Calculated properties

Calculations on PtMn (P4/mmm) with SCAN yield a largest spin moment on one atom of 3.862 μB. Experimentally, it has an ordered moment of 4.3 μB (powder, for Mn, 295 K, neutron diffraction). With DFT-LDA, we obtain for Tl3AsS3 (R3m) (-1.6% equibiaxial strain in (0001)) a volume of 23.9 Å³ per atom. Experiment gives unstrained Tl3AsS3 (R3m) a volume of 26.41 Å³/atom (diffraction).